orthorhombic Cu4TiAgPt4 [Pmmm, no. 47], at 10 GPa by DFT (r2SCAN) → lattice parameter along the a axis 2.775 Å, b 3.514 Å, c-axis lattice parameter 13.70 Å, crystal density 14.79 g/cc, mean nearest-neighbour distance 2.615 Å, shortest Pt–neighbor distance in the first coordination shell 2.594 Å
hcp rhodium [P63/mmc, no. 194], at 4 GPa by DFT (r2SCAN) → lattice parameter along the a axis 2.691 Å, c-axis lattice parameter 4.330 Å, crystal density 12.59 g/cc, mean nearest-neighbour distance 2.665 Å, shortest Rh–neighbor distance in the first coordination shell 2.665 Å, distance from rhodium to the furthest atom in its first coordination sphere 2.691 Å; vs observed: Rh (Fm-3m) at ambient pressure: density 12.44 g/cm³ (298 K)
Ge3Si7 [I-4m2] by DFT (r2SCAN) → lattice parameter along the a axis 3.895 Å, c-axis lattice parameter 27.54 Å, crystal density 3.296 g/cc, mean nearest-neighbour distance 2.379 Å
triclinic CF5NS2 [P-1, no. 2], at 4 GPa by r2SCAN+D3(BJ) → lattice parameter along the a axis 4.507 Å, b 6.820 Å, c-axis lattice parameter 7.198 Å, crystal density 2.799 g/cc, mean nearest-neighbour distance 1.497 Å, shortest N–neighbor distance in the first coordination shell 1.217 Å; vs observed: CF5NS2 (P-1): a = 4.851, b = 7.407, c = 7.946 Å (single crystal, low-temperature single-crystal X-ray diffraction, on the paper's own axes)